Computed values

| crystal | symmetry | system | theory | remark | result | measured |
|---|---|---|---|---|---|---|
| Hg3 S2 Te2 Zn1 | Amm2, no. 38 | - | HSE06 hybrid DFT | - | volume 28.7 A^3/atom | - |
| Cu4 Mg1 Ti1 | F-43m, no. 216 | - | GGA-PBEsol | - | formation energy -0.07 eV atom⁻¹ | - |
| RbCuTe | P-6m2 | on the lattice of KCuTe | DFT-LDA | - | calculated direct gap Eg,dir 0.951 eV | - |
| zinc oxide | R3m, no. 160 | - | rigid-ion Morse (force field) | - | wavenumber of the lowest-lying optical phonon at the Brillouin zone centre (negative if imaginary) 72.40 1/cm | - |
| Mg4Al | Immm | - | r2SCAN meta-GGA | - | incompressibility 46 GPa | - |
| CaGaPO | P3m1 | - | r2SCAN meta-GGA | - | wavenumber of the lowest-lying optical phonon at the Brillouin zone centre (negative if imaginary) 126.6 1/cm; Tr(κL)/3 at 300 K 12.91 W m⁻¹ K⁻¹; lattice thermal conductivity perpendicular to the c axis at 300 K 13.94 W m⁻¹ K⁻¹; lattice thermal conductivity in the c direction at 300 K 10.87 W m⁻¹ K⁻¹; isotopically pure lattice thermal conductivity κ_pure at 300 K, averaged over x, y and z 13.15 W m⁻¹ K⁻¹ | - |
| Mn3 S2 Te2 Zn1 | R3m, no. 160 | - | GGA-PBEsol | not the ground state | DOS within ~0.2 eV of EF 0.401 states/eV per atom; spin polarization near EF -54.34 %; maximum spin magnetic moment on a single atom 4.289 μ_B | - |
| SiBr4 | I-42m | at 2 GPa | rVV10 | - | volume 28.6 A^3/atom | SiBr4 (P21/c) at ambient pressure: volume = 33.91 Å³/atom (147 K, diffraction) |